First-principles data

r²SCAN gives rhombohedral NiCr2SnO6 [R3, #146] (biaxially strained by +0.75% in the (11-20) plane) a volume of 10.5 Å³/atom.

GGA-PBEsol predicts that Ti4AlN3 [P63/mmc] (+1% biaxial strain in the (10-10) plane) has a volume of 11.2 Å³/atom. When unstrained Ti4AlN3 (P63/mmc) is measured, the volume is 11.33 Å³/atom (diffraction).

r2SCAN+rVV10+SOC gives C6Cl4S6Ru2 [C2/m] (at 2 GPa) a volume of 23.0 Å³/atom.

r²SCAN gives tetragonal AcInOSe2 [P4/nmm, #129] a volume of 24.4 Å³/atom.

PET-OMat-S+D3(BJ) (machine-learned potential) gives hexagonal NpF3 [P6_3/m, #176] a volume of 15.8 Å³/atom.

r²SCAN predicts that 6H-ZnS (biaxially strained by +1% in the (10-10) plane) has a volume of 19.8 Å³/atom. As measured, unstrained ZnS (16-layer polytype, P63mc) has a volume of 19.78 Å³/atom (diffraction).

EAM (force field) predicts that tetragonal Al4Ni3Ag [P-4m2, #115] (uniaxial [001] strain of +0.8%) has a volume of 14.9 Å³/atom.

LDA gives cubic Sc2Ni6B [Fm-3m, #225] a volume of 11.2 Å³/atom.